TiMoN<sub>2</sub> (Imm2), (001) in-plane biaxial strain of -1.6% | PBE | volume: 9.6 Å³ per atom
body-centered cubic Ba | PET-OMAD-S (machine-learned potential) | volume: 58.1 Å³ per atom [experimental value: volume = 63.44 Å³/atom (300 K, diffraction)]